Simulation summary

trigonal PtSnSSe3 (No. 156), neutral antisite Sn on the Pt sublattice, 24 atoms per supercell; PBE+D3(BJ); near-Fermi-level density of states (DOS, window half-width ≈ 0.4 eV): 0.155 states/eV per atom
L12 Au3Ag (Pm-3m); DFT-r2SCAN; near-Fermi-level density of states (DOS, window half-width ≈ 0.4 eV): 0.273 states/eV per atom
tetragonal Ni3Co3FeMn (No. 115), Cu at the Co position (next to 4 Co, 4 Fe and 4 Ni), Cu doping level: 16.7%; AM05; near-Fermi-level density of states (DOS, window half-width ≈ 0.4 eV): 1.156 states/eV per atom; spin polarization around the Fermi energy: -9.44 %; total magnetic moment per cell: 21.23 μB; largest local spin magnetic moment μ_spin: 2.719 μB
tetragonal Nb2TaTiC4 (No. 99); DFT-r2SCAN; near-Fermi-level density of states (DOS, window half-width ≈ 0.4 eV): 0.320 states/eV per atom
orthorhombic Al7Ga (No. 65), Sn at the Ga position, 1-in-4 replacement; revPBE+D3(BJ); near-Fermi-level density of states (DOS, window half-width ≈ 0.4 eV): 0.383 states/eV per atom
hexagonal VWS4 (No. 187); LDA (VWN); near-Fermi-level density of states (DOS, window half-width ≈ 0.4 eV): 0.402 states/eV per atom; largest local spin magnetic moment μ_spin: 0.000 μB
KTiO3 (Pmm2), neutral H interstitial, 30-atom cell; DFT-PBEsol; near-Fermi-level density of states (DOS, window half-width ≈ 0.4 eV): 0.405 states/eV per atom
hexagonal manganese diboride (No. 191); r2SCAN+rVV10; near-Fermi-level density of states (DOS, window half-width ≈ 0.4 eV): 0.134 states/eV per atom; largest local spin magnetic moment μ_spin: 2.795 μB [observed: ordered moment = 2.6 μB (powder, for Mn, neutron diffraction)]
rhombohedral BAlSb2 (No. 160), neutral missing Al atom, 28 atoms per supercell; DFT-PBE; near-Fermi-level density of states (DOS, window half-width ≈ 0.4 eV): 0.203 states/eV per atom
trigonal CrZrHfN3 (No. 156), Al at the Cr position, 1-in-6 replacement; r2SCAN+rVV10; near-Fermi-level density of states (DOS, window half-width ≈ 0.4 eV): 0.262 states/eV per atom; spin polarization around the Fermi energy: -2.83 %; largest local spin magnetic moment μ_spin: 2.170 μB
tetragonal NbTaC2 (No. 123), neutral antisite Nb on the Ta sublattice, 32 atoms per supercell; optB88-vdW; near-Fermi-level density of states (DOS, window half-width ≈ 0.4 eV): 0.340 states/eV per atom
WMo3Te8, nanosheet; revPBE; near-Fermi-level density of states (DOS, window half-width ≈ 0.4 eV): 0.269 states/eV per atom
hexagonal Nb2CP (No. 194), O at the C position, 1-in-8 replacement; DFT-r2SCAN; near-Fermi-level density of states (DOS, window half-width ≈ 0.4 eV): 0.390 states/eV per atom
ThNi2 (Fd-3m), Pt substituting for Ni, 1 in 16; DFT-r2SCAN; near-Fermi-level density of states (DOS, window half-width ≈ 0.4 eV): 0.963 states/eV per atom
trigonal Nb2TaCN2 (No. 156), Cl at the C position, 1-in-4 replacement; revPBE (remark: doubtful); near-Fermi-level density of states (DOS, window half-width ≈ 0.4 eV): 0.199 states/eV per atom
rhombohedral MoW3 (No. 166), Cr at the Mo position, biaxial ε_∥ = +1% in (0001) ({111} in cubic indices), 12.5% Cr; optB86b-vdW (remark: doubtful); near-Fermi-level density of states (DOS, window half-width ≈ 0.4 eV): 0.555 states/eV per atom
monoclinic Pt5Ru3 (No. 12), neutral missing Ru atom (next to 4 Pt and 8 Ru), 24 atoms per supercell; DFT-PBEsol; near-Fermi-level density of states (DOS, window half-width ≈ 0.4 eV): 1.149 states/eV per atom
AlAg3 (Pm-3m); PBE+D3(BJ)+SOC; near-Fermi-level density of states (DOS, window half-width ≈ 0.4 eV): 0.303 states/eV per atom
trigonal Ni2Pd (No. 164), neutral missing Pd atom, 27 atoms per supercell; DFT (LDA); near-Fermi-level density of states (DOS, window half-width ≈ 0.4 eV): 1.576 states/eV per atom; spin polarization around the Fermi energy: -60.38 %; total magnetic moment per cell: 14.79 μB; largest local spin magnetic moment μ_spin: 0.766 μB
trigonal In2PSb (No. 156), Si at the Sb position, 1-in-9 doping, with +0.5% equibiaxial strain parallel to (0001); RPBE; near-Fermi-level density of states (DOS, window half-width ≈ 0.4 eV): 0.109 states/eV per atom
monoclinic Al2Cu3Pt5 (No. 12), Pb at the Pt position (next to 6 Cu and 6 Pt), 1-in-15 replacement; DFT-r2SCAN; near-Fermi-level density of states (DOS, window half-width ≈ 0.4 eV): 0.453 states/eV per atom
orthorhombic ZnNi3Fe2 (No. 47), neutral antisite Fe on the Ni sublattice (next to 4 Fe, 4 Ni and 4 Zn), 36 atoms per supercell; DFT-PBEsol; near-Fermi-level density of states (DOS, window half-width ≈ 0.4 eV): 0.796 states/eV per atom; spin polarization around the Fermi energy: -31.90 %; total magnetic moment per cell: 39.66 μB; largest local spin magnetic moment μ_spin: 2.484 μB
trigonal WTaSe2Te2 (No. 156); PBE+D3(BJ); near-Fermi-level density of states (DOS, window half-width ≈ 0.4 eV): 0.436 states/eV per atom
Ta2W3Ge2Si8 (Fmm2), Ga substituting for Ge, 25% Ga; WC; near-Fermi-level density of states (DOS, window half-width ≈ 0.4 eV): 0.260 states/eV per atom